Calculated properties

Within r2SCAN meta-GGA, orthorhombic Ag1 Al2 Li1 Se8 Sn2 (Imm2) (under uniaxial strain of +0.5% in the [001] direction) is found to have a unit-cell edge length a of 7.632 Å, a b-axis lattice constant of 7.897 Å, a cell parameter along the c axis of 11.00 Å, a theoretical density of 5.200 g/cm3, an average distance from each atom to its closest neighbor of 2.580 Å and a min. Ag–1NN distance of 2.553 Å.

trigonal Pd3 S1 Se4 Te1 (P3m1) was studied in r2SCAN+D3(BJ), where its reflectance (589 nm) equals 71.01 %, its n(589 nm) equals 2.776, its 589 nm extinction coefficient equals 4.904, its n(193 nm) equals 1.470 and its 193 nm extinction coefficient equals 0.932.

quartz-type germanium oxide (under uniaxial strain of +1.5% in the [1-100] direction) was studied in r2SCAN meta-GGA, where its electron effective mass equals 0.41 m_e.

Within rVV10, triclinic C10 Hg1 Mn2 O10 (P-1) (at a pressure of 3 GPa) is found to have a mean atomic volume of 13.3 Å3/atom. Experimentally, C10 Hg1 Mn2 O10 (P-1) at ambient pressure has a volume of 16.19 Å³/atom (diffraction).

hexagonal Mn3Sn (P6_3/mmc) (at a pressure of 2 GPa) was studied in r2SCAN meta-GGA, where its transverse acoustic velocity vT in polycrystalline form equals 2.844 km/s and its Debye temperature from elastic constants equals 369.4 K.

Within r2SCAN meta-GGA, rhombohedral zinc cyanamide (R-3m) is found to have a calculated minimum direct band gap of 3.778 eV.

orthorhombic B4 Bi1 P1 Sb2 (Pmm2) was studied in TM, where its electronic DOS in a window of about ±0.2 eV centered on the Fermi energy equals 0.021 states/eV per atom.

Within PET-OMat-S (machine-learned potential), trigonal Ag1 Au1 Cu3 In1 (P-3m1) (100% unlike-species pairs, P-3m1 ordering) is found to have a mean atomic volume of 15.4 Å3/atom.

C6H14Cl4CoSb2 (P21/c) was studied in r2SCAN+rVV10, where its E_form equals -0.21 eV atom⁻¹.

Within DFT-LDA, ZrRuCoGe (F-43m) is found to have a calculated band gap of 0.00 eV.

monoclinic tetrafluoroethene (P2_1/c) (at a pressure of 2 GPa) was studied in DD-PBE0, where its calculated minimum direct band gap equals 9.699 eV.

monoclinic Ge1 Mg3 O8 Sn4 (Pm) was studied in rev-vdW-DF2 (remark: doubtful), where its directionally averaged hole effective mass (harmonic mean) equals 1.509 m_e.

Within r2SCAN+D3(BJ), monoclinic C5 Fe1 O5 (C2/c) (at a pressure of 6 GPa) is found to have a unit-cell edge length a of 10.72 Å, a b-axis lattice constant of 6.169 Å, a cell parameter along the c axis of 8.400 Å, a theoretical density of 2.484 g/cm3, an average distance from each atom to its closest neighbor of 1.196 Å and a d_max from O to its first coordination shell of 1.143 Å. When C5 Fe1 O5 (C2/c) is measured, a = 11.71, b = 6.8, c = 9.28 Å (X-ray diffraction, on the paper's own axes).

rhombohedral bismuth triselenide (R-3) was studied in r2SCAN meta-GGA, where its E_form equals -0.38 eV atom⁻¹. Measurements on Bi2Se3 (R-3m) find a formation enthalpy of -140.2 kJ/mol.

Within r2SCAN meta-GGA, rhombohedral Cd1 F6 Os1 (R-3) is found to have a mean atomic volume of 14.1 Å3/atom.

Within DFT (PBEsol), trigonal Cd1 Mg5 Te6 (P3m1) is found to have a calculated minimum direct band gap of 1.674 eV.